Calculated properties

DFT-LDA run on ordered CdS0.875Se0.125 (space group Pmm2), Vac_{S}× (site 1 of 5), 32 atoms per supercell finished: computed max. energy gap near EF = 1.112 eV, computed E_gap (HOMO-LUMO) = 1.112 eV
HSE06 hybrid DFT run on In2Al5P2As5 (space group Cm) finished: computed max. energy gap near EF = 1.722 eV, computed E_gap (HOMO-LUMO) = 1.722 eV
HSE06 hybrid DFT run on Zn2Cr3AlSe8 (space group R-3m), Vac_{Zn}×, 28 atoms per supercell (remark: doubtful: the moment doesn't fit the electron count, so bands are partly filled on this k-mesh) finished: computed max. energy gap near EF = 1.025 eV, computed E_gap (HOMO-LUMO) = 0.000 eV, net μ_spin per cell = 16.25 Bohr magnetons, highest spin moment of any atom = 3.175 Bohr magnetons
DD-r2SCANH run on Sn2HfSiO6 (space group R3), neutral Hf-on-Si antisite, 40-atom cell finished: computed max. energy gap near EF = 3.554 eV, computed E_gap (HOMO-LUMO) = 3.554 eV
HSE06 hybrid DFT run on NaAg3HfS4 (space group P-43m), Vac_{Hf}×, 36 atoms per supercell finished: computed max. energy gap near EF = 1.632 eV, computed E_gap (HOMO-LUMO) = 0.000 eV, net μ_spin per cell = 4 Bohr magnetons, highest spin moment of any atom = 0.492 Bohr magnetons
BEEF-vdW run on Ca4PBr5 (space group C2/m), Sb_{P}, 1-in-4 replacement finished: computed max. energy gap near EF = 2.047 eV, computed E_gap (HOMO-LUMO) = 2.047 eV
DFT-LDA run on GeS2 (space group I-42d), vanadium-for-Ge substitution, 1-in-16 replacement (remark: doubtful) finished: computed max. energy gap near EF = 0.918 eV [expt.: undoped GeS2 (phase not stated): band gap 3.4 eV]
B3LYP run on Al2Se2Te (space group I41md), As substituting for Se, 1 in 16 finished: computed max. energy gap near EF = 1.920 eV, computed E_gap (HOMO-LUMO) = 1.491 eV, net μ_spin per cell = 1 Bohr magnetons, highest spin moment of any atom = 0.313 Bohr magnetons
DD-r2SCANH run on CsLuTe2 (space group R-3m) finished: computed max. energy gap near EF = 2.468 eV, computed E_gap (HOMO-LUMO) = 2.468 eV
DD-RSH-CAM run on Na2NiGaF7 (space group Imma), Zn_{Na} (site 1 of 2), 1-in-8 replacement (remark: not the ground state; doubtful: the moment doesn't fit the electron count, so bands are partly filled on this k-mesh) finished: computed max. energy gap near EF = 8.342 eV, computed E_gap (HOMO-LUMO) = 0.000 eV, net μ_spin per cell = 7.5 Bohr magnetons, highest spin moment of any atom = 1.882 Bohr magnetons
DFT (PBEsol) run on MnSe (space group I-4m2), Al_{Mn}, 1-in-16 replacement (remark: doubtful: the moment doesn't fit the electron count, so bands are partly filled on this k-mesh) finished: computed max. energy gap near EF = 1.007 eV, computed E_gap (HOMO-LUMO) = 0.000 eV [expt.: undoped MnSe (NaCl type, Fm-3m): band gap 2.5 eV]
HSE06 hybrid DFT run on ordered In0.25Al0.75P (space group P-4m2), In_{Al}× (site 2 of 4), 32 atoms per supercell finished: computed max. energy gap near EF = 1.969 eV, computed E_gap (HOMO-LUMO) = 1.969 eV
HSE06 hybrid DFT run on Cd6ZnS7 (space group I-4m2), Vac_{S}× (site 1 of 4), 28 atoms per supercell finished: computed max. energy gap near EF = 1.665 eV, computed E_gap (HOMO-LUMO) = 1.665 eV
DFT-LDA run on ordered Ga0.5Al0.5As (space group Pm), Vac_{Ga}× (site 1 of 3), 48 atoms per supercell finished: computed max. energy gap near EF = 0.842 eV, computed E_gap (HOMO-LUMO) = 0.000 eV
HSE06 hybrid DFT run on WMo3Se5Te3 (space group Pm), W_{Te}× (site 3 of 3), 24 atoms per supercell (remark: doubtful: the moment doesn't fit the electron count, so bands are partly filled on this k-mesh) finished: computed max. energy gap near EF = 0.235 eV, computed E_gap (HOMO-LUMO) = 0.000 eV, net μ_spin per cell = 1.5 Bohr magnetons, highest spin moment of any atom = 0.967 Bohr magnetons
HSE12 run on HfTiSSe3, V substituting for Ti in a sheet, 1 in 6 (remark: doubtful: the moment doesn't fit the electron count, so bands are partly filled on this k-mesh) finished: computed max. energy gap near EF = 0.923 eV, computed E_gap (HOMO-LUMO) = 0.000 eV, net μ_spin per cell = 2 Bohr magnetons, highest spin moment of any atom = 1.857 Bohr magnetons
HSE06 hybrid DFT run on SnGe7Se7Te (space group Pm) finished: computed max. energy gap near EF = 1.140 eV, computed E_gap (HOMO-LUMO) = 1.140 eV
DFT (PBEsol) run on zircon-type LuVO4 (space group I41/amd), Ga substituting for V, 1 in 6 finished: computed max. energy gap near EF = 2.766 eV, computed E_gap (HOMO-LUMO) = 0.000 eV [expt.: undoped LuVO4 (I41/amd): band gap 3.76 eV (optical absorption)]
HISS run on Cd4Zn3SeS6 (space group C2), mid pair finished: computed max. energy gap near EF = 2.695 eV, computed E_gap (HOMO-LUMO) = 2.695 eV
r2SCAN+D3(BJ)-ATM run on Sc3Ga2Al3N8 (space group P3m1) finished: computed max. energy gap near EF = 3.128 eV, computed E_gap (HOMO-LUMO) = 3.128 eV
GW (G₀W₀@r2SCAN) run on K3CuC4N4 (space group R3c), Si_{C} (2-fold site), 1-in-8 replacement finished: computed max. energy gap near EF = 5.590 eV, computed E_gap (HOMO-LUMO) = 5.590 eV
r2SCAN+rVV10 run on beta-TaNO (space group P21/c) finished: computed max. energy gap near EF = 2.318 eV, computed E_gap (HOMO-LUMO) = 2.318 eV [expt.: band gap 2.5 eV (approximate value)]
r2SCAN+rVV10+SOC run on galena (PbS) (space group Fm-3m), Ca substituting for Pb, 1 in 27 finished: computed max. energy gap near EF = 0.219 eV, computed E_gap (HOMO-LUMO) = 0.219 eV [expt.: undoped PbS (Fm-3m): band gap 0.41 eV (powder, diffuse reflectance)]
WC run on InGaS3 (space group P6_1) finished: computed max. energy gap near EF = 2.012 eV, computed E_gap (HOMO-LUMO) = 2.012 eV [expt.: band gap 2.73 eV (imaging spectroscopic ellipsometry)]